How well do first-principles methods describe KNaThF6 (P-3)?

Volume
- calculated, GGA-PBE: 15.72 Å³/atom
- calculated, r²SCAN: 14.96 Å³/atom
- calculated, r2SCAN+rVV10: 14.63 Å³/atom
- lab: 15.10 Å³/atom (diffraction)

Density
- calculated, r²SCAN: 5.03 g/cm³
- calculated, r2SCAN+rVV10: 5.15 g/cm³
- calculated, GGA-PBE: 4.79 g/cm³
- lab: 4.985 g/cm³ (single crystal, calculated from X-ray cell, X-ray diffraction)
- lab: 4.987 g/cm³ (X-ray density, X-ray diffraction)